DFT results

[r²SCAN] RbNbO3 in R3m (remark: without LO-TO splitting): top zone-centre optical mode = 608 cm^-1
[LDA] Rb2BaCu in P-3m1: net spin moment = 0.00 μ_B/atom
[r2SCAN+rVV10] Ta4C3P in P63/mmc: net spin moment = 0.00 μ_B/atom
[r²SCAN] Mg5Cd2Ga in I4/mcm, (111) surface (remark: perhaps lowered by a distortion): surface energy σ = 0.67 J m⁻²
[r²SCAN] Zr2TiO3 in P-62m: density = 6.33 g cm⁻³, E_coh = 6.93 eV per atom, total DOS at the Fermi energy = 0.041 per eV per atom
[G0W0@r2SCAN] GeCl3 in R-3c: quasiparticle band narrowing at the Fermi energy (G₀W₀ on top of r²SCAN) = -19 %, width of the occupied bands in r²SCAN-based single-shot GW = 1.27 eV, Fermi-level renormalisation factor Z from single-shot GW on r²SCAN = 0.57
[r²SCAN] Dy6ZnTiO12 in Cm, gap: HSE06, wavelength: 589, thickness: 500 (remark: 4f levels left out): theoretical Kane energy at the minimum direct band gap = 0.00 eV
[GGA-PBEsol] TiO in P-62m, (10-11) surface: E_vac − EF = 3.52 eV [measured: TiO (phase not stated): work function 4.7 eV (photoemission spectroscopy)]
[GGA-PBEsol] TcGe2 in I4/mmm: E_f = -0.13 eV per atom
[r²SCAN] CuBeSi3 in P3m1, no spin: average volume per atom = 15.8 Å³/atom
[r²SCAN] CsSnH3 in R3m: r2SCAN electronic dielectric constant = 4.83
[Meep, on r2SCAN+D4] TaW4H in Cmcm: polarization extinction ratio (PER) of the wire grid at 248 nm = 38.1 dB, WGP transmittance at 248 nm = 45 %
[r²SCAN] In4Se3 in Pnnm, temperature: 300: c-axis lattice thermal conductivity at 300 K from the Boltzmann transport equation with r2SCAN = 1.07 W/(m·K) [measured: thermal conductivity 0.84 W/(m K) (polycrystal, 323 K, less the electrons' part, laser flash)]
[r2SCAN+rVV10] VTcN4H4 in Pmma: E_f = -0.54 eV per atom
[GGA-PBEsol] Ta3Os in P4/mmm: bulk modulus K = 259 GPa
[PBEsol with the coupling to phonons] HfZr2TiPt4 in P1: Sommerfeld coefficient = 12.90 mJ/(mol K²)
[r²SCAN] Li5ZnSi2 in I-42d: lowest of the three principal plasma energies = 4.68 eV, intermediate-to-maximum principal plasma frequency ratio = 0.95, fraction of incident solar radiation absorbed by a flat surface = 48 %, T_vis (daylight, 10 nm thick film) = 66 %, plasmonic quality factor −ε1/ε2 at 633 nm = 0.00, reflectance R at λ = 633 nm = 16 %
[r2SCAN+rVV10] Hg4As3P5 in P1: bulk modulus K = 32 GPa
[r²SCAN] BaTa4O8 in P-6m2: density = 8.16 g cm⁻³, E_coh = 7.17 eV per atom, total DOS at the Fermi energy = 0.295 per eV per atom
[r²SCAN] GdAlNb2O6 in C2: bulk modulus K = 164 GPa
[r²SCAN] Sr2CaLa2Ce3O12 in Amm2: net spin moment = 0.00 μ_B/atom
[r2SCAN+rVV10] Rb2CdGeTe4 in I-42m, (110) face (remark: may be polar): surface energy σ = 0.70 J m⁻²
[Boltzmann transport at a constant relaxation time (r2SCAN's bands fitted to HSE06's, with spin-orbit coupling)] BiGeTe3 in R-3, temperature: 900, bands: hse06: undoped Seebeck coefficient at 900 K = -68 μV K⁻¹
[r2SCAN+rVV10] HgPtSe in F-43m: net spin moment = 0.00 μ_B/atom